Simulation summary

When a substitutional Y impurity at the Ca site (YCa) in CaC2N2S2 (C2/c) (doped with 12.5% yttrium) is calculated with DD-PBE0, the computed widest gap near the Fermi level is 3.826 eV, the computed gap between filled and empty levels is 1.466 eV, the net spin moment of the cell is 1 μB and the largest spin moment on one atom is 0.197 μB.

When Cd4SSeTe2 (Amm2) is calculated with HSE06, the computed widest gap near the Fermi level is 1.303 eV and the computed gap between filled and empty levels is 1.303 eV.

When Zr3S4Se2 (P-3m1) is calculated with PBEsol+SOC, the computed widest gap near the Fermi level is 0.393 eV and the computed gap between filled and empty levels is 0.393 eV.

We ran r2SCANh on PtHfS2Se2 (P-3m1) and found that its computed widest gap near the Fermi level is 1.070 eV and its computed gap between filled and empty levels is 1.070 eV.

We ran HSE06 on Hf substituting for Zr in ZrMo2O8 (C2/m) (1 in 4) (remark: doubtful: the cells may differ in a second way, such as a distortion that only some of them made, so their differences needn't come from the stated change) and found that its computed widest gap near the Fermi level is 4.648 eV and its computed gap between filled and empty levels is 4.648 eV.

When a substitutional C impurity at the O site (CO) (3-fold site) in M-TaYO4 (doped with 3.12% carbon) is calculated with HSE06, the computed widest gap near the Fermi level is 2.570 eV, the computed gap between filled and empty levels is 2.570 eV, the net spin moment of the cell is 2 μB and the largest spin moment on one atom is 1.040 μB. As measured, undoped TaYO4 (C2/c) has a band gap of 5.0 eV (transmittance).

We ran PBEsol on Al3NP2 (Imm2) and found that its computed widest gap near the Fermi level is 0.225 eV and its computed gap between filled and empty levels is 0.225 eV.

When Te substituting for Si in SrSiO3 (Pm-3m) (1 in 8) is calculated with revM11, the computed widest gap near the Fermi level is 10.47 eV and the computed gap between filled and empty levels is 10.47 eV.

We ran MGGAC on S substituting for Cl in Cs2OsO2Cl4 (I4/mmm) (25% S) and found that its computed widest gap near the Fermi level is 1.390 eV and its computed gap between filled and empty levels is 1.390 eV.

When a substitutional I impurity at the S site (IS) (next to 1 Bi and 2 Sc) in Bi2ScS4Cl (C2/m) (1 in every 12 substituted) is calculated with PBEsol, the computed widest gap near the Fermi level is 1.439 eV and the computed gap between filled and empty levels is 0.000 eV.

When SnTiHf2S8 (P3m1) is calculated with optB86b-vdW, the computed widest gap near the Fermi level is 0.486 eV and the computed gap between filled and empty levels is 0.486 eV.

We ran LDA on orthorhombic FeSi2 and found that its computed widest gap near the Fermi level is 0.686 eV and its computed gap between filled and empty levels is 0.686 eV. As measured, FeSi2 (Cmce) has a band gap of 0.88 eV (thermal gap extrapolated to 0 K, intrinsic resistivity).

When Nb6Mn3O11 (P-3m1) is calculated with CAM-B3LYP (remark: not the ground state), the computed widest gap near the Fermi level is 4.109 eV, the computed gap between filled and empty levels is 4.109 eV and the largest spin moment on one atom is 4.409 μB.

When a neutral Zn vacancy (VZn) (site 2 of 3) in ordered Hg0.25Zn0.75Te (Pm) (32-atom simulation cell) is calculated with HSE06, the computed widest gap near the Fermi level is 1.397 eV and the computed gap between filled and empty levels is 0.000 eV.

When a neutral Br vacancy (next to 1 Cu) in CuZrBr6 (C2) (32-atom cell) is calculated with LDA (remark: doubtful: the moment doesn't fit the electron count, so bands are partly filled on this k-mesh), the computed widest gap near the Fermi level is 1.751 eV and the computed gap between filled and empty levels is 0.018 eV.

We ran GW (G₀W₀@r2SCAN) on a substitutional Sb impurity at the S site (SbS) in SO3 (P21/c) (1 in every 8 substituted) and found that its computed widest gap near the Fermi level is 2.853 eV and its computed gap between filled and empty levels is 2.448 eV.

When a neutral O vacancy (site 4 of 4) in Cs2V5O13 (I4mm) (40-atom cell) is calculated with HSE06 (remark: doubtful), the computed widest gap near the Fermi level is 2.174 eV.

When AlSc4YN6 (Pmmm) is calculated with sX-LDA, the computed widest gap near the Fermi level is 0.941 eV and the computed gap between filled and empty levels is 0.941 eV.

When a substitutional Sn impurity at the Tl site (SnTl) in HCuTlSeO5 (P21/m) (1 in every 4 substituted) is calculated with HISS (remark: not the ground state), the computed widest gap near the Fermi level is 2.856 eV, the computed gap between filled and empty levels is 0.382 eV, the net spin moment of the cell is 3 μB and the largest spin moment on one atom is 0.813 μB.

We ran HSEsol on a neutral H interstitial (H_{i}) in YSeF (Pnma) (24-atom simulation cell) and found that its computed widest gap near the Fermi level is 0.972 eV, its computed gap between filled and empty levels is 0.647 eV, its net spin moment of the cell is 0.996 μB and its largest spin moment on one atom is 0.194 μB.

We ran HSE06 on Pd substituting for Zn in ZnTe (F-43m) (1 in 16) and found that its computed widest gap near the Fermi level is 1.615 eV and its computed gap between filled and empty levels is 0.000 eV. In experiments on undoped ZnTe (F-43m), the band gap is 2.3 eV (bulk).

When a neutral Ca-on-Sr antisite (CaSr) (site 1 of 2) in CaSr2BaSe4 (P2/m) (32-atom simulation cell) is calculated with r²SCAN, the computed widest gap near the Fermi level is 2.511 eV and the computed gap between filled and empty levels is 2.511 eV.

We ran r²SCAN on a neutral Ta vacancy (VTa) in TaBi2NaO6 (R3) (40-atom simulation cell) and found that its computed widest gap near the Fermi level is 2.144 eV and its computed gap between filled and empty levels is 0.000 eV.

When CdCN2 (R-3m) is calculated with vdW-DF, the computed widest gap near the Fermi level is 2.478 eV and the computed gap between filled and empty levels is 2.478 eV.

We ran SCAN0 on a neutral Sb-on-In antisite (SbIn) (site 6 of 6) in GaIn6P6Sb (Cm) (42-atom simulation cell) (remark: doubtful: the run may have ended in a false, metastable or unconverged electronic or spin state) and found that its computed widest gap near the Fermi level is 0.779 eV and its computed gap between filled and empty levels is 0.779 eV.

When a substitutional Cd impurity at the Ag site (CdAg) in Cu2AgPS4 (Pmn21) (1 in every 4 substituted) is calculated with r²SCAN, the computed widest gap near the Fermi level is 0.547 eV and the computed gap between filled and empty levels is 0.000 eV.

We ran HSE06 on Hf substituting for Sc in ScVO4 (C2/c) (1 in 4) and found that its computed widest gap near the Fermi level is 2.139 eV, its computed gap between filled and empty levels is 0.663 eV, its net spin moment of the cell is 1 μB and its largest spin moment on one atom is 0.680 μB. Experiment gives undoped ScVO4 (I41/amd) an optical gap of 3.49 eV (77 K, lowest band of the luminescence excitation spectrum).

We ran HSE06 on Sn substituting for Si in Mg2Si (Fm-3m) (1 in 16) and found that its computed widest gap near the Fermi level is 0.492 eV and its computed gap between filled and empty levels is 0.492 eV. In the lab, undoped Mg2Si (Fm-3m) shows a band gap of 0.77 eV (extrapolated to 0 K).

We ran HSE06 on a substitutional S impurity at the As site (SAs) (site 1 of 2) in Al2Ga2As3Sb (Cmm2) (1 in every 12 substituted) and found that its computed widest gap near the Fermi level is 0.857 eV and its computed gap between filled and empty levels is 0.000 eV.

We ran M06-SX on a substitutional Hg impurity at the Zn site (HgZn) (site 3 of 6) in Zn6Mg2S5Se3 (P3m1) (1 in every 18 substituted) and found that its computed widest gap near the Fermi level is 2.708 eV and its computed gap between filled and empty levels is 2.708 eV.

When CrMnSb2O8 (Cmmm) is calculated with M11 (remark: not the ground state), the computed widest gap near the Fermi level is 8.232 eV, the computed gap between filled and empty levels is 8.232 eV and the largest spin moment on one atom is 4.128 μB.

We ran revM06 on a substitutional K impurity at the Ca site (KCa) in Al2CaO4 (P21/m) (1 in every 4 substituted) (remark: doubtful: the run may have ended in a false, metastable or unconverged electronic or spin state) and found that its computed widest gap near the Fermi level is 6.863 eV, its net spin moment of the cell is 0.500 μB and its largest spin moment on one atom is 0.216 μB.